## Sr$_{2}$PdO$_{4}$ in Pbam, substitutional N on the O site ($\mathrm{N_{O}}$) (next to 1 Pd), 1 in 16
TASK results
net spin moment of the cell: 0.997 μB
largest spin moment on one atom: 0.663 μB

## Ra2Si in Fm-3m, (110) surface, 11.4 Å film
HSE12s results
remark: doubtful: it includes the strain energy of another functional's geometry
surface energy: 0.42 J/m2

## NbNi$_{9}$Si$_{2}$ in P4/mmm, substitutional Ag on the Ni site ($\mathrm{Ag_{Ni}}$) (site 1 of 4), 1 in 36
DFT (PBEsol) results
density of states within about 0.4 eV of the Fermi level: 0.589 states/eV per atom

## CaZn$_{2}$Al$_{2}$(100) in I4/mmm, 8.2 Å film
r2SCAN meta-GGA results
mean distance to the nearest neighbour: 2.645 Å
distance between the film's outermost nuclei: 6.357 Å
shortest distance between two atoms: 2.439 Å

## CsK$_{2}$I$_{2}$Br in Cmmm
HSEsol results
electron effective mass: 0.36 m_e

## Ti$_{8}$Co$_{7}$Ir in I4/mmm
PBEsol+DMFT results
largest lasting moment of a d shell in the paramagnet: 0.706 μB
largest instantaneous moment of a d shell: 1.619 μB
mass enhancement of the quasiparticles: 1.764

## RbVBr$_{3}$(10$\bar{1}$0) in P6$_{3}$/mmc, 6.3 Å film
r2SCAN meta-GGA results
largest spin moment on one atom: 2.661 μB

## BaMgAgGa in R3m
HISS results
density of states within about 0.4 eV of the Fermi level: 0.498 states/eV per atom

## TaW$_{3}$S$_{6}$Se$_{2}$ in Pmm2, substitutional Cl on the Se site ($\mathrm{Cl_{Se}}$), 1 in 4
r2SCAN+D3(BJ) results
density of states within about 0.4 eV of the Fermi level: 0.155 states/eV per atom

## Pb3O4 in Pbam, Ru substituting for Pb (site 2 of 2), 1 in 12
optB88-vdW results
substitution energy: 1.96 eV

## α′-CoFe, substitutional In on the Fe site ($\mathrm{In_{Fe}}$), 1 in 16
DFT (PBEsol) results
lattice constant a: 2.820 Å
mean distance from the doped site to its 8 nearest neighbours: 2.536 Å
change in volume per atom: 2.029 %

## L21 TaCo$_{2}$Al
GAM results
density of states within about 0.4 eV of the Fermi level: 0.359 states/eV per atom
spin polarisation near the Fermi level: 28.39 %
largest spin moment on one atom: 1.122 μB
experimental value: ordered moment = 0.75 μB (for Co)

## wurtzite-derived Mg$_{2}$SbN$_{3}$(100) in Cmc2$_{1}$, 15.4 Å film
HSE06 hybrid DFT results
calculated smallest direct gap: 2.744 eV

## NiAs-type IrSn, bismuth incorporated on the iridium sublattice, Bi doping level: 5.56%
r2SCAN meta-GGA results
density of states within about 0.4 eV of the Fermi level: 0.422 states/eV per atom

## Pd$_{2}$AuSe$_{3}$ in P$\bar{3}$m1, neutral native Pd interstitial ($\mathrm{Pd_{i}}$), 36-atom cell
TM results
density of states within about 0.4 eV of the Fermi level: 0.351 states/eV per atom

## 6H-BaRuO3 in P63/mmc
r2SCAN+D3(BJ)-ATM results
density of states within about 0.4 eV of the Fermi level: 0.637 states/eV per atom

## lambda-manganese(IV) oxide, substitutional Sb on the Mn site ($\mathrm{Sb_{Mn}}$), 1 in 8
r2SCAN meta-GGA results
remark: not the ground state
net spin moment of the cell: 20 μB
largest spin moment on one atom: 2.605 μB

## Sc$_{5}$GeSe$_{5}$ in P$\bar{1}$, neutral Ge antisite on the Sc site ($\mathrm{Ge_{Sc}}$) (site 3 of 3), 33-atom cell, from the pure elements
PET-OMAD-S (machine-learned potential) results
formation energy: 3.54 eV

## MgMnGe(100) in P4/nmm, 3.8 Å film
MACE-MPA-0 (machine-learned potential) results
surface energy: 1.12 J/m2

## YScIn$_{2}$N$_{4}$(110) in P4mm, 11.7 Å film
DFT-LDA results
ionization potential: 4.28 eV

## BrN3Pb in Pnma, orthorhombic
DFT (PBEsol) results
volume: 18.5 Å³/atom

## MgPt6Sn in P4/mmm, neutral Pt-on-Sn antisite, 32-atom cell
r2SCAN meta-GGA results
mean outward shift of the defect site's first shell of neighbours: -0.022 Å
largest shift of a host atom: 0.029 Å

## Mo$_{2}$Ru$_{3}$Ni(11$\bar{2}$0) in P$\bar{6}$m2, 5.4 Å film
DFT (PBEsol) results
magnetic moment: 0.00 μB/atom

## barium metatitanate (BaTiO$_{3}$) in C222$_{1}$
MS1 results
remark: doubtful: it includes the strain energy of another functional's geometry
formation energy: -3.28 eV/atom
experimental value: BaTiO3 (P4mm): formation enthalpy = -394.8 kcal/mol

## MgZn$_{2}$P$_{2}$, thin (11$\bar{2}$0)-oriented layer, about 8 Å thick (on the ordered crystal's own axes), with Cd for the outermost Zn
DFT (PBEsol) results
mean distance to the nearest neighbour: 2.490 Å
height between the outermost atoms: 6.291 Å
distance from a replaced site to the nearest atom of the rest of the film: 2.572 Å

## ZrAu2Al2 in P4/nmm, (100) surface, 6.1 Å film
DFT-LDA results
work function: 4.43 eV

## Cs2WBr6 (cesium hexabromotungstate(IV)) in Fm-3m, no. 225, (110) surface plane, thickness t = 11.2 Å
r2SCAN meta-GGA results
surface energy: 0.12 J/m2

## CaPd$_{2}$In$_{7}$ in I4/mmm, neutral Ca antisite on the Pd site ($\mathrm{Ca_{Pd}}$), 30-atom cell, from the pure elements
r2SCAN+D3(BJ) results
formation energy: 2.35 eV

## Hf$_{3}$Ir in Pm$\bar{3}$n
DFT (PBEsol) results
density of states within about 0.4 eV of the Fermi level: 1.091 states/eV per atom

## As1 Br5 Cs2 in I4mm, tetragonal, neutral Br-site vacancy (V_{Br}) (site 2 of 2), calculated in a cell of 32 atoms
DFT-LDA results
net spin moment of the cell: 1 μB
largest spin moment on one atom: 0.876 μB

## Ta2Si in I4/mcm, Cd substituting for Si, 1 in 8
HSE06 hybrid DFT results
density of states within about 0.4 eV of the Fermi level: 0.445 states/eV per atom

## La$_{3}$Pt$_{2}$Si$_{4}$ in C2/m, neutral native Si interstitial ($\mathrm{Si_{i}}$), 27-atom cell
HSE12s results
density of states within about 0.4 eV of the Fermi level: 0.434 states/eV per atom